Simulation summary

orthorhombic As in Cmce, 2D slab, 3 layers thick; PBE+D3(BJ); DOS within ~0.2 eV of EF 0.070 states/eV per atom
monoclinic ordered ZnSn0.5Si0.5N2 in Pc; DFT (PBE); ρ_calc 5.697 g/cm^3; average distance from each atom to its closest neighbor 1.873 Å; a 5.311 Å; b lattice parameter 5.602 Å; c-axis lattice parameter 8.413 Å; β angle of the conventional unit cell 129.0 degrees
tetragonal As2BaCoCu in I-4m2; PET-OMat-S (machine-learned potential); cell volume per atom 20.8 Å³ per atom
BiSbTe3, neutral Bi antisite on the Te site (next to 2 Bi and 1 Sb) in a sheet, supercell of 20 atoms; DFT (PBE) (remark: doubtful: the moment doesn't fit the electron count, so bands are partly filled on this k-mesh); net spin magnetisation per cell 0.653 μ_B; largest local magnetic moment (spin contribution) 0.052 μ_B
Li3Al2 in R-3m, Cd substituting for Al, under +1% of biaxial strain in the (0001) plane ({111} on the underlying cubic axes), 1 in 14; DFT (PBEsol); substitution energy -0.18 eV
orthorhombic Au3BiIn2Pd6 in Fmmm, Cd substitutional on Au (next to 4 Bi and 8 Pd), substitution level 1/6; DFT (PBE) (remark: doubtful: it includes the strain energy of another functional's geometry); substitution energy -0.34 eV
trigonal Au2Cu in P-3m1, neutral Au vacancy, gold-rich, 27 atoms/cell; DFT (PBEsol) (remark: doubtful: it includes the strain energy of another functional's geometry); formation enthalpy 1.60 eV
monoclinic ordered MoS1.25Se0.25Te0.5 in Cm, 2D slab, 2 layers thick; DFT (LDA) (remark: doubtful); CBM depth below vacuum 3.79 eV
monoclinic Al2Ga3InN6 in Cm; DFT (r2SCAN) (remark: doubtful: it includes the strain energy of another functional's geometry); heat of formation -0.84 eV atom⁻¹
trigonal PtSSe3Sn in P3m1, Cl substitutional on Se (site 1 of 3), substitution level 1/12; PBE+D3(BJ); substitution energy 0.33 eV
monoclinic ordered Al1.5Ga0.5O3 in Cm; PBEsol0; calculated width of the largest electronic gap close to EF 6.146 eV; calculated occupied-unoccupied gap 6.146 eV; vs measured: Al1.5Ga0.5O3 (alloy, R-3c): band gap = 7.88 eV (film, XPS energy-loss onset)
monoclinic MoReS2Se2 in Cm, 2D slab, 1-layer slab; PBE+D3(BJ) (remark: doubtful); work function φ 4.69 eV
monoclinic Al5Ga in C2/m, neutral Al antisite on the Ga site, gallium-rich, 36 atoms/cell; DFT (LDA) (remark: doubtful: it includes the strain energy of another functional's geometry); formation enthalpy -0.08 eV
InTe, sheet; hybrid DFT (HSE06); valence band maximum below the vacuum level 5.78 eV
Li2Zn2PAs in R3m; PBE+U; calculated Eg 1.22 eV
orthorhombic O4SnV (100) surface in Cmmm, film thickness 13.0 Å; DFT (PBEsol); surface energy 0.94 J/m²
trigonal AlAsGaN in P3m1; DFT (PBE); DOS within ~0.2 eV of EF 0.141 states/eV per atom
rhombohedral CaO6RuScSr in R3; HSE03; total magnetic moment per atom 0.30 μB/atom
chalcopyrite AgGaSe2 in I-42d; r2SCAN0; calculated Eg 2.28 eV; vs measured: band gap = 1.8 eV (chalcopyrite, 298 K, direct)
trigonal Hf2N3Nb in P-3m1; DFT (PBE); DOS within ~0.2 eV of EF 0.339 states/eV per atom
trigonal As2In3P in P3m1; DFT (PBEsol); cell volume per atom 27.2 Å³ per atom
Sc4Co7Ge6 in Im-3m, neutral Sc vacancy, 34-atom cell; DFT (LDA); DOS within ~0.4 eV of EF 0.711 states/eV per atom
VNiSi in F-43m, (110) surface, 7.7 Å film; DFT (PBEsol) (remark: doubtful: the gap is so narrow that the bands may be crossed or inverted); calculated Eg 0.02 eV
PtTe in R-3m, sheet, 1 layer; rev-vdW-DF2; heat of formation -0.17 eV atom⁻¹
tetragonal ordered Ga0.5Al0.5N (110) surface in P4/mmm, film thickness 6.2 Å; DFT (LDA); CBM depth below vacuum 4.33 eV
trigonal STeW in P-3m1, neutral Te vacancy, 24-atom supercell, -2.25% in-plane biaxial strain, (0001)-oriented in the ordered crystal's frame; optB88-vdW; calculated width of the largest electronic gap close to EF 0.316 eV; calculated occupied-unoccupied gap 0.316 eV
rocksalt ClLi (110) surface, film thickness 16.1 Å; DFT (PBEsol); geometric slab thickness excluding atomic radii 14.38 Å
diamond cubic Si (001) surface, H-terminated 21.8 Å slab; PET-MAD-S 1.6 (machine-learned potential); E_surf with the bulk solid and H2 molecules as reference states 0.604 J/m²
NiZnAs2Te2 in Pmn21, (100) surface, 8.7 Å film; DFT (PBEsol); average distance from each atom to its closest neighbor 2.431 Å; geometric slab thickness excluding atomic radii 6.753 Å; minimum interatomic distance 2.280 Å
monoclinic ordered Y3In0.5Al0.5N4 in C2/m; HSE03; calculated width of the largest electronic gap close to EF 1.470 eV; calculated occupied-unoccupied gap 1.470 eV
wolframite-type O4ScTa, Ca substitutional on Sc, substitution level 1/4; DFT (PBEsol); net spin magnetisation per cell 0.997 μ_B; largest local magnetic moment (spin contribution) 0.111 μ_B
monoclinic ordered WSe0.25Te1.75 in Pm; PBE+D3(BJ); avg. interlayer spacing 13.46 Å